DFT results

DFT (r2SCAN) gives ordered In<sub>0.75</sub>Al<sub>0.25</sub>As [Pm] (constrained to the In<sub>3</sub>AlSb<sub>4</sub> lattice) (remark: without LO-TO splitting) a highest zone-center phonon frequency of 248 cm⁻¹.
HSE06+D3 predicts that bismuthinite (bismuth sulfide) [Pnma] ([010], [100] shear strain component = +2.4%) (remark: without LO-TO splitting) has a highest zone-center phonon frequency of 315 cm⁻¹.
DFT (r2SCAN) predicts that WPtCu [P4/nmm] (ε<sub>biax</sub> = +2% in the (110) plane) (remark: without LO-TO splitting) has a highest zone-center phonon frequency of 218 cm⁻¹.
DFT-PBEsol predicts that MgGaAlO<sub>4</sub> [Imma] (remark: without LO-TO splitting) has a highest zone-center phonon frequency of 707 cm⁻¹.
rVV10 gives ScSnSbTe<sub>4</sub> [R3m] (remark: without LO-TO splitting) a highest zone-center phonon frequency of 212 cm⁻¹.
PET-OMAD-S (machine-learned potential) gives TiNiCuAl [F-43m] (pressurized to 8 GPa) (remark: without LO-TO splitting) a highest zone-center phonon frequency of 331 cm⁻¹.
r²SCAN+D3(BJ) gives Pt4SSe7 [P3m1] (remark: without LO-TO splitting) a highest zone-center phonon frequency of 316 cm⁻¹.
MACE-MPA-0 (machine-learned potential) predicts that Pd5Pt [P4/mmm] (on the lattice of Pd5Ni) (remark: without LO-TO splitting) has a highest zone-center phonon frequency of 224 cm⁻¹.
Experimentally, unstrained MgGeO3 (R-3) has a highest zone-centre phonon of 722 cm⁻¹ (powder, Raman and infrared spectroscopy). DFT-PBEsol predicts that post-perovskite MgGeO3 [Cmcm] (+1% biaxial strain in the (010) plane) (remark: without LO-TO splitting) has a highest zone-center phonon frequency of 706 cm⁻¹.
DFT-PBEsol gives CdLaY [Cmcm] (remark: without LO-TO splitting) a highest zone-center phonon frequency of 138 cm⁻¹.
GFN1-xTB (tight binding) predicts that SnGeSi [P-3m1] (remark: without LO-TO splitting) has a highest zone-center phonon frequency of 369 cm⁻¹.
hybrid DFT (HSE06) predicts that Pb<sub>4</sub>CdSe<sub>2</sub>Te<sub>3</sub> [R3m] (remark: without LO-TO splitting) has a highest zone-center phonon frequency of 141 cm⁻¹.